Simulation summary

Within TASK, substitutional selenium on the tellurium site (Se_Te) in orthorhombic tin monotelluride in Pnma, #62 (dopant: Se, 12.5%) is found to have a calculated largest eigenvalue gap in the neighborhood of the Fermi level of 0.816 eV and a calculated HOMO-LUMO gap of 0.816 eV. As measured, undoped SnTe (rock salt, Fm-3m) has a band gap of 0.18 eV. orthorhombic Sc3Mn2IrGe3 in Amm2, #38 was studied in PBEsol, where its density of states N(E) averaged over approximately E_F ± 0.4 eV equals 0.663 states/eV per atom, its spin polarization ratio near the Fermi energy equals -33.53 % and its largest atomic spin magnetic moment equals 2.241 μ_B. A neutral Ag-on-Sc antisite in Sc2AgGa in Fm-3m (32-atom cell, from the pure elements) was studied in r2SCAN+rVV10, where its formation energy E_f equals 1.19 eV. Within r2SCAN, the (11-20) surface of trigonal NaGeBiTe3 in P3m1, #156 (8.6-Å-thick slab) is found to have an EA of 3.57 eV. Within r2SCAN, rhombohedral Nb2WTiC4 in R3m, #160 is found to have a ΔH_f of -0.60 eV/atom. Within PBEsol, a neutral missing tungsten atom (v_W) in orthorhombic NbW2Mo3 in Cmmm, #65 (supercell size: 36 atoms) is found to have a density of states N(E) averaged over approximately E_F ± 0.4 eV of 0.587 states/eV per atom. Substitutional silicon on the arsenic site (Si_As) in KDP-type H6AsNO4 (1 of 4 replaced) was studied in r2SCAN+D3(BJ) (remark: doubtful: it includes the strain energy of another functional's geometry), where its ΔE_sub equals -2.68 eV. Zn substituting for Al (site 3 of 4) in GaAl2N2As in P3m1 (1 in 16) was studied in r2SCAN+D4, where its density of states N(E) averaged over approximately E_F ± 0.4 eV equals 0.070 states/eV per atom. cubic MgRh3B in Pm-3m, #221 was studied in PBEsol, where its isotropic Poisson ratio (VRH) equals 0.269. Within r2SCAN+rVV10, the (0 1 0) surface of double perovskite Ca2FeOsO6 (5.5-Å-thick slab) is found to have a largest atomic spin magnetic moment of 3.732 μ_B. Within HSE06, the (1 0 0) surface of orthorhombic ScZr2In3 in Cmmm, #65 (13.2-Å-thick slab) is found to have a density of states N(E) averaged over approximately E_F ± 0.2 eV of 0.641 states/eV per atom. V substituting for Ge in α-quartz GeO2 in P3121 (1 in 9) was studied in vdW-DF-cx (remark: doubtful: it includes the strain energy of another functional's geometry), where its ΔE_sub equals -1.65 eV. The (1 0 0) surface of tetragonal SrRhPdP2 in I-4m2, #119 (6.2-Å-thick slab) was studied in r2SCAN, where its surface energy γ equals 0.92 J m-2. The (11-20) surface of CoPd4Ni3 in P3m1 (5.3 Å film) was studied in r2SCAN, where its surface energy γ equals 1.82 J m-2. Within PBEsol, substitutional silver on the copper site (Ag_Cu) in orthorhombic Ti6RhCu in Fmmm, #69 (1 of 4 replaced) is found to have a ΔE_sub of 0.42 eV. rhombohedral BaVO3 in R-3m, #166 was studied in PBEsol (remark: doubtful: the k-mesh, or the interpolation on it, may be too coarse), where its total magnetic moment per atom equals 0.04 Bohr magnetons per atom. Substitutional chlorine on the oxygen site (Cl_O) (4-fold site) in hexagonal Ca5Ir3O12 in P-62m, #189 (1 of 24 replaced) was studied in HSE06, where its density of states N(E) averaged over approximately E_F ± 0.4 eV equals 0.258 states/eV per atom. Neutral manganese on the nickel site (Mn_Ni) in tetragonal Mn5FeNi4 in P4/m, #83 (supercell size: 30 atoms) was studied in r2SCAN, where its total magnetic moment per cell equals 75.95 μ_B and its largest atomic spin magnetic moment equals 3.755 μ_B. The (100) surface of FeCoPt2 in I4/mmm (9.4 Å film) was studied in PBEsol, where its density of states N(E) averaged over approximately E_F ± 0.2 eV equals 0.926 states/eV per atom, its spin polarization ratio near the Fermi energy equals -59.69 % and its largest atomic spin magnetic moment equals 3.193 μ_B. Within HSE12, the (11-20) surface of rhombohedral KGdTe2 in R-3m, #166 (8.9-Å-thick slab) is found to have an EA of 2.77 eV. Within PBEsol, a sheet of AgBSe2 is found to have a VBM depth below vacuum of 5.54 eV. The (1 0 0) surface of tetragonal PuPd2Si2 in I4/mmm, #139 (8.1-Å-thick slab) was studied in PBEsol (remark: not the ground state), where its calculated energy gap equals 0.00 eV. Within WC, a neutral missing phosphorus atom (v_P) (site 4 of 8) in trigonal GaAl7P8 in P3m1, #156 (64-atom host supercell, chemical potentials taken from the elemental phases) (remark: doubtful: it includes the strain energy of another functional's geometry) is found to have a formation energy E_f of 3.96 eV. Substitutional nitrogen on the oxygen site (N_O) in rhombohedral MgMnC2O6 in R-3, #148 (1 of 18 replaced) was studied in PBEsol, where its total magnetic moment per cell equals 14 μ_B and its largest atomic spin magnetic moment equals 4.310 μ_B. Substitutional phosphorus on the iridium site (P_Ir) in rutile-type iridium dioxide (1 of 8 replaced) was studied in PBEsol, where its ΔE_sub equals -1.88 eV. Zr substituting for Hf in HfPdSi in Pnma (1 in 16) was studied in HSE06, where its calculated HOMO-LUMO gap equals 0.000 eV. Within HISS, neutral palladium on the silver site (Pd_Ag) in hexagonal PdAg3 in P6_3/mmc, #194 (supercell size: 24 atoms) (remark: doubtful) is found to have a density of states N(E) averaged over approximately E_F ± 0.4 eV of 0.230 states/eV per atom. Within mBEEF, the (100) surface of BaO4 in C2/c (4.9 Å film) is found to have an EA of 4.64 eV. Within AM05, cubic Nb6TeS in Pm-3, #200 is found to have a density of states N(E) averaged over approximately E_F ± 0.4 eV of 0.556 states/eV per atom. The (100) surface of Cs2IrCl4Br2 in I4/mmm (11.1 Å film) was studied in PBEsol, where its surface energy γ equals 0.12 J m-2. Within r2SCAN, substitutional tellurium on the arsenic site (Te_As) in tetragonal Al2PAs in P-4m2, #115 (1 of 8 replaced) is found to have a unit-cell edge length a of 3.966 Å, a c-axis length of 11.14 Å, an average bond length at the dopant site (4 nearest neighbors) of 2.687 Å and a lattice volume change on a per-atom basis of 1.191 %. Within LDA, the (11-20) surface of hexagonal Ti4AlSiN2 in P-6m2, #187 (5.9-Å-thick slab) is found to have a WF of 3.64 eV.